First-principles data

Formula & Space group & Case & measured & Method & Remark & Result \\
\hline
LaY4 & I4/m & - & - & vdW-DF3-opt2 & - & N(E) within ~0.2 eV of E$_{F}$ 1.597 states/eV per atom \\
Pb3Bi2Se6 & R-3m & - & - & PBEsol & doubtful: it includes the strain energy of another functional's geometry & ΔE$_{f}$ -0.46 eV/atom \\
Cu$_{3}$Si$_{2}$ & #166 & - & - & HSE06 & - & volume per atom 12.6 Å^3/atom \\
RhSn2 & Fm-3m & - & - & vdW-DF2 & - & lowest zone-centre optic mode frequency (negative when imaginary) 110.0 cm^-1 \\
delta′-Ti$_{2}$N & - & - & - & PBEsol & without LO-TO splitting & ω$_{max}$(Γ) 653 cm^-1 \\
ordered In$_{0.5}$Ga$_{0.25}$Al$_{0.25}$N & #111 & - & - & HSE12s & - & calculated minimum direct energy gap 2.026 eV \\
K$_{2}$AlH$_{5}$ & #123 & - & - & PBEsol & - & static dielectric constant ε$_{0}$ 6.8 \\
KN$_{3}$ & #123 & with the lattice vectors of RbN$_{3}$ & - & r2SCAN+rVV10 & - & calculated band-gap energy 4.04 eV \\
CaRuNiO$_{6}$ & #149 & - & - & MACE-MPA-0 (machine-learned potential) & without LO-TO splitting & ω$_{max}$(Γ) 637 cm^-1 \\
monoclinic WP$_{2}$ & - & - & highest zone-centre phonon 508 cm⁻¹ (single crystal, Raman scattering) & PBEsol & without LO-TO splitting & ω$_{max}$(Γ) 490 cm^-1 \\
LaLu$_{3}$N$_{2}$Se$_{2}$F$_{2}$ & #8 & - & - & r2SCAN & doubtful & conduction-band effective mass 0.89 mₑ \\
Na2S & Pnma & - & - & MACE-MPA-0+D3(BJ) (machine-learned potential) & - & frequency of the highest optical mode at Γ in the computed cell 273.3 cm^-1 \\